Computed values

La2Zr2O7 (C2/m) / OFR2 / calculated smallest direct gap: 4.190 eV
Ag2HgSnS4 (I-42m), uniaxially strained by -1% along [001] / hybrid DFT (HSE06) / calculated smallest direct gap: 0.997 eV / energy relative to the unstrained structure: 0.237 meV per atom / uniaxial stress σ (positive in tension): -0.302 GPa; vs experiment: unstrained Ag2HgSnS4 (wurtzite-stannite, Pmn21): band gap 1.32 eV
InAl2BN4 (P-42m), +1% equibiaxial strain in (001) / HSE03 / calculated smallest direct gap: 2.966 eV
SrHfNiAs2 (I-4m2), using the SrTiNiAs2 cell parameters / hybrid DFT (HSE06) (remark: doubtful) / calculated smallest direct gap: 0.540 eV
Li10N3Br (P-6m2), -1% equibiaxial strain in (0001) / TASK / calculated smallest direct gap: 2.667 eV
ramsdellite titanium dioxide (Pnma), -1.2% equibiaxial strain in (100) / hybrid DFT (HSE06) / calculated smallest direct gap: 4.314 eV / energy relative to the unstrained structure: 2.619 meV per atom / mean in-plane normal stress in the tension-positive convention: -3.102 GPa; vs experiment: unstrained TiO2 (anatase, I41/amd): smallest direct gap 3.5 eV
Ga2Al5As2Sb5 (R3m), uniaxially strained by +2.4% along [0001], zero transverse strain / hybrid DFT (HSE06) / calculated smallest direct gap: 0.886 eV / energy relative to the unstrained structure: 5.814 meV per atom / uniaxial stress σ (positive in tension): 2.792 GPa
SnGeSi6 (Pmm2) / PBE0 / calculated smallest direct gap: 1.555 eV
MgCd4O5 (I-4) / DFT (LDA) / calculated smallest direct gap: 0.182 eV
Al6PAs4Sb (P3m1), using the Ga6PAs4Sb cell parameters / LDA+SOC / calculated smallest direct gap: 0.279 eV
CsNaS (P-6m2) / vdW-DF-cx / calculated smallest direct gap: 2.026 eV
α-germanium telluride (R3m), +1% equibiaxial strain in (0001) / DFT (r2SCAN) / calculated smallest direct gap: 0.842 eV
Mg2ZnBN3 (P63/mmc) / DFT (PBEsol) / calculated smallest direct gap: 0.877 eV
Mg2AsP7 (P1), +2% biaxial strain in (001), no Poisson relaxation / hybrid DFT (HSE06) / calculated smallest direct gap: 1.344 eV / energy relative to the unstrained structure: 6.579 meV per atom / mean in-plane normal stress in the tension-positive convention: 2.511 GPa
SnHfO4 (Pmmm), using the SnGeO4 cell parameters / hybrid DFT (HSE06) / calculated smallest direct gap: 5.324 eV
WMoO6 (R3m), uniaxially strained by +2% along [0001] / ωB97X / calculated smallest direct gap: 8.903 eV / energy relative to the unstrained structure: 2.403 meV per atom / uniaxial stress σ (positive in tension): 2.914 GPa
Ba2LaNbO6 (I4/m), uniaxially strained by +0.8% along [100] / revM11 / calculated smallest direct gap: 10.30 eV
RbCdSbBr3Cl3 (P1), uniaxially strained by +0.8% along [100] / r2SCAN0+SOC / calculated smallest direct gap: 4.546 eV
NaCl-type magnesium selenide, +5.4% shear, axes [110] and [001] / PBEsol+D3 / calculated smallest direct gap: 2.352 eV; vs experiment: unstrained MgSe (zinc blende, F-43m): band gap 4.05 eV (300 K)
B3P2Sb (P3m1) / hybrid DFT (HSE06) / calculated smallest direct gap: 1.954 eV
magnesium orthosilicate (P-3m1), +1% equibiaxial strain in (0001) / hybrid DFT (HSE06) / calculated smallest direct gap: 6.578 eV; vs experiment: unstrained Mg2SiO4 (forsterite, Pnma): band gap 7.8 eV
NaSr4B3N6 (Im-3m) / DFT (r2SCAN) / calculated smallest direct gap: 3.311 eV
Al6P2AsSb3 (P3m1) / evGW0@r2SCAN / calculated smallest direct gap: 1.372 eV
SrGeNb2O8 (C2/m), -2% equibiaxial strain in (001) / SOGGA11-X / calculated smallest direct gap: 8.142 eV
Y2PbSnO6 (R-3), using the La2PbSnO6 cell parameters / hybrid DFT (HSE06) / calculated smallest direct gap: 4.138 eV
Li2BeSi (F-43m) / hybrid DFT (HSE06) / calculated smallest direct gap: 1.422 eV
InGaPSb (Pmm2), +1% equibiaxial strain in (100) / HSE12 / calculated smallest direct gap: 0.415 eV
K2MgGeSe4 (I-42m), +3.6% equibiaxial strain in (110) / r2SCAN+D3(BJ) / calculated smallest direct gap: 2.334 eV
InSb3Se2Te4 (R3m) / HSE06+D3(BJ) / calculated smallest direct gap: 0.445 eV
K2GeSnBi2 (P3m1) / HISS / calculated smallest direct gap: 0.404 eV / G_VRH: 14.77 GPa / E_VRH: 36.69 GPa / single-crystal elastic constant C11: 52.06 GPa / single-crystal elastic constant C12: 16.27 GPa / single-crystal elastic constant C13: 11.78 GPa
AgAlCl3Br (P1) / mTASK / calculated smallest direct gap: 6.011 eV
MgZn3Te4 (R3m) / r2SCAN+D3(BJ) / calculated smallest direct gap: 1.918 eV; vs experiment: MgZn3Te4 (alloy, F-43m): band gap 2.4 eV (UV-vis-NIR transmittance)